Simulation summary

Crystal & Space group & Method & net spin moment [Bohr magnetons per atom] & experiment \\
\hline
Nb2MoB2 & P4/mbm & r2SCAN meta-GGA & 0.00 & - \\
PbCu16Si7O24 & Pm & B3LYP & 0.00 & - \\
Cs20As4PoS15F8 & Cm & r2SCAN meta-GGA & 0.00 & - \\
Bi3Ga5O12 & Ia-3d & r2SCAN+rVV10 & 0.00 & - \\
BaY2O4 & Pnma & r2SCAN meta-GGA & 0.00 & - \\
W3Ni2CP & Fd-3m & r2SCAN meta-GGA & 0.00 & - \\
Hf9Ta7N24 & C2 & r2SCAN meta-GGA & 0.00 & - \\
B20 MnSi & - & r2SCAN meta-GGA & 1.01 & saturation moment per atom = 0.2 μB (cubic B20, single crystal, SQUID magnetometry) \\